Crystal & Symmetry & System & Functional & Remark & Result & observed \\
\hline
cubic Cd1 Cu4 Zr1 & F-43m & - & DFT (PBEsol) & - & Poisson's ratio (Voigt–Reuss–Hill average) 0.294; polycrystalline longitudinal sound velocity 5.164 km/s; transverse acoustic velocity vT in polycrystalline form 2.787 km/s; Debye temperature from elastic constants 384.1 K & - \\
cubic H6 Pd1 Rb2 & Fm-3m & - & PBEsol0 & - & Poisson's ratio (Voigt–Reuss–Hill average) 0.289; polycrystalline longitudinal sound velocity 2.863 km/s; transverse acoustic velocity vT in polycrystalline form 1.558 km/s; Debye temperature from elastic constants 202.3 K & - \\
cubic Nb1 Ti1 V4 & F-43m & - & DFT (PBEsol) & - & Poisson's ratio (Voigt–Reuss–Hill average) 0.445; polycrystalline longitudinal sound velocity 5.602 km/s; transverse acoustic velocity vT in polycrystalline form 1.759 km/s; Debye temperature from elastic constants 244.6 K & - \\
cubic Ir1 N1 V3 & Pm-3m & - & BEEF-vdW & - & Poisson's ratio (Voigt–Reuss–Hill average) 0.303; polycrystalline longitudinal sound velocity 6.481 km/s; transverse acoustic velocity vT in polycrystalline form 3.444 km/s; Debye temperature from elastic constants 499.6 K & - \\
cubic perovskite BaMoO3 & Pm-3m & - & DFT (PBEsol) & - & Poisson's ratio (Voigt–Reuss–Hill average) 0.291; polycrystalline longitudinal sound velocity 6.711 km/s; transverse acoustic velocity vT in polycrystalline form 3.642 km/s; Debye temperature from elastic constants 516.0 K & - \\
rock-salt RbH & Fm-3m & - & r2SCAN+rVV10 & - & Poisson's ratio (Voigt–Reuss–Hill average) 0.218; polycrystalline longitudinal sound velocity 3.023 km/s; transverse acoustic velocity vT in polycrystalline form 1.816 km/s; Debye temperature from elastic constants 200.9 K & - \\
MgSn3N4 & Pm-3m & - & HISS+SOC & - & Poisson's ratio (Voigt–Reuss–Hill average) 0.272; polycrystalline longitudinal sound velocity 6.632 km/s; transverse acoustic velocity vT in polycrystalline form 3.710 km/s; Debye temperature from elastic constants 531.2 K & - \\
cubic H4 Si1 & I-43m & - & DFT-LDA & - & Poisson's ratio (Voigt–Reuss–Hill average) 0.313 & - \\
YAuCu4 & F-43m & - & DFT (r2SCAN) & - & Poisson's ratio (Voigt–Reuss–Hill average) 0.365; polycrystalline longitudinal sound velocity 4.239 km/s; transverse acoustic velocity vT in polycrystalline form 1.957 km/s; Debye temperature from elastic constants 267.8 K & - \\
WIr2Co & Ama2 & - & DFT (PBEsol) & - & Poisson's ratio (Voigt–Reuss–Hill average) 0.279; polycrystalline longitudinal sound velocity 5.543 km/s; transverse acoustic velocity vT in polycrystalline form 3.068 km/s; Debye temperature from elastic constants 428.4 K & - \\
cubic C2 La6 Sb1 Sn1 & Fm-3m & - & DFT (PBEsol) & - & Poisson's ratio (Voigt–Reuss–Hill average) 0.243; polycrystalline longitudinal sound velocity 4.280 km/s; transverse acoustic velocity vT in polycrystalline form 2.494 km/s; Debye temperature from elastic constants 274.5 K & - \\
A15 Cr3Ru & Pm-3n & - & DFT (PBEsol) & - & Poisson's ratio (Voigt–Reuss–Hill average) 0.327; polycrystalline longitudinal sound velocity 7.029 km/s; transverse acoustic velocity vT in polycrystalline form 3.564 km/s; Debye temperature from elastic constants 520.4 K & - \\
cubic Pt1 W3 & Pm-3n & with the lattice vectors of Nb3Pt & DFT (r2SCAN) & - & Poisson's ratio (Voigt–Reuss–Hill average) 0.343; polycrystalline longitudinal sound velocity 4.102 km/s; transverse acoustic velocity vT in polycrystalline form 2.003 km/s; Debye temperature from elastic constants 259.3 K & - \\
Ta7Ni & Im-3m & - & BEEF-vdW & - & Poisson's ratio (Voigt–Reuss–Hill average) 0.371; polycrystalline longitudinal sound velocity 4.118 km/s; transverse acoustic velocity vT in polycrystalline form 1.866 km/s; Debye temperature from elastic constants 241.5 K & - \\
cubic Cu4 Rh1 Ta1 & F-43m & - & DFT (r2SCAN) & - & Poisson's ratio (Voigt–Reuss–Hill average) 0.320; polycrystalline longitudinal sound velocity 5.313 km/s; transverse acoustic velocity vT in polycrystalline form 2.731 km/s; Debye temperature from elastic constants 391.7 K & - \\
tetragonal Al1 Mn1 Ni2 & P4/mmm & - & DFT (PBEsol) & - & Poisson's ratio (Voigt–Reuss–Hill average) 0.303; polycrystalline longitudinal sound velocity 6.323 km/s; transverse acoustic velocity vT in polycrystalline form 3.362 km/s; Debye temperature from elastic constants 492.9 K & - \\
tetragonal ordered Sn0.5Ge0.5O2 & I-4 & - & DFT (r2SCAN) & doubtful: two programs disagree under PBEsol & Poisson's ratio (Voigt–Reuss–Hill average) 0.271 & - \\
pyrite-type RuSe2 & - & - & rev-vdW-DF2 & - & Poisson's ratio (Voigt–Reuss–Hill average) 0.231; polycrystalline longitudinal sound velocity 5.837 km/s; transverse acoustic velocity vT in polycrystalline form 3.450 km/s; Debye temperature from elastic constants 435.8 K & - \\
cubic Li3 N1 & Pm-3m & - & DFT (PBEsol) & - & Poisson's ratio (Voigt–Reuss–Hill average) 0.252; polycrystalline longitudinal sound velocity 8.602 km/s; transverse acoustic velocity vT in polycrystalline form 4.952 km/s; Debye temperature from elastic constants 674.7 K & Li3 N1 (alpha, hexagonal, P6/mmm): Debye temperature 670 K (single crystal, calorimetric, heat-pulse relaxation calorimetry) \\
BaTaO3 & Pm-3m & - & DFT-LDA & - & Poisson's ratio (Voigt–Reuss–Hill average) 0.286; polycrystalline longitudinal sound velocity 6.206 km/s; transverse acoustic velocity vT in polycrystalline form 3.398 km/s; Debye temperature from elastic constants 476.6 K & - \\
cubic Hf1 Hg1 Ni4 & F-43m & - & DFT (r2SCAN) & - & Poisson's ratio (Voigt–Reuss–Hill average) 0.312; polycrystalline longitudinal sound velocity 4.854 km/s; transverse acoustic velocity vT in polycrystalline form 2.536 km/s; Debye temperature from elastic constants 357.6 K & - \\
cubic Nb1 O6 Sc1 Sr2 & Fm-3m & - & DFT (PBEsol) & - & Poisson's ratio (Voigt–Reuss–Hill average) 0.253; polycrystalline longitudinal sound velocity 7.521 km/s; transverse acoustic velocity vT in polycrystalline form 4.327 km/s; Debye temperature from elastic constants 607.0 K; hole effective mass (harmonic mean over directions) 1.264 mₑ & - \\
cubic Mg1 Rh2 S4 & Fd-3m & with the lattice vectors of MnRh2S4 & DFT (r2SCAN) & - & Poisson's ratio (Voigt–Reuss–Hill average) 0.365; polycrystalline longitudinal sound velocity 6.017 km/s; transverse acoustic velocity vT in polycrystalline form 2.774 km/s; Debye temperature from elastic constants 355.5 K & - \\
monoclinic As2 La4 Nb1 Te1 & P2/m & with the lattice vectors of La4SbAs2Te & hybrid DFT (HSE06) & - & Poisson's ratio (Voigt–Reuss–Hill average) 0.310; polycrystalline longitudinal sound velocity 3.623 km/s; transverse acoustic velocity vT in polycrystalline form 1.903 km/s; Debye temperature from elastic constants 200.1 K & - \\